Mn2Hf3O8 (space group C2/m, no. 12)
functional: DFT-PBE
volume: 13.8 Å^3/atom

CsAlO2 (cesium aluminate) (space group P2/m, no. 10)
functional: DFT (r2SCAN)
volume: 17.6 Å^3/atom
measured: CsAlO2 (Fd-3m): volume 16.60 Å³/atom (diffraction)

POF2 (space group P21)
functional: r2SCAN+D4
volume: 14.7 Å^3/atom

Gd7Tl3C2 (space group Cmmm, no. 65)
functional: DFT (r2SCAN)
volume: 24.9 Å^3/atom

Ti2TaC2 (space group P63/mmc, no. 194)
functional: DFT (r2SCAN)
volume: 12.4 Å^3/atom

Al9O3N7 (space group R3m)
functional: DFT (r2SCAN)
volume: 10.2 Å^3/atom

CaLa3C6 (space group R3c, no. 161)
functional: DFT (r2SCAN)
volume: 17.1 Å^3/atom

Cu4CrF15 (space group C2/c, no. 15)
functional: r2SCAN+U
volume: 11.0 Å^3/atom

K2LiCrF6 (space group Fm-3m, no. 225)
functional: r2SCAN+U
volume: 12.5 Å^3/atom

CdTiI6 (space group R3, no. 146)
functional: r2SCAN+D4
volume: 38.0 Å^3/atom

H6Si2O (space group P21, no. 4)
functional: r2SCAN+D4
volume: 11.7 Å^3/atom
measured: H6Si2O (P212121): volume 13.08 Å³/atom (diffraction)

TlSi2BTe6 (space group P1, no. 1)
functional: r2SCAN+rVV10
volume: 30.5 Å^3/atom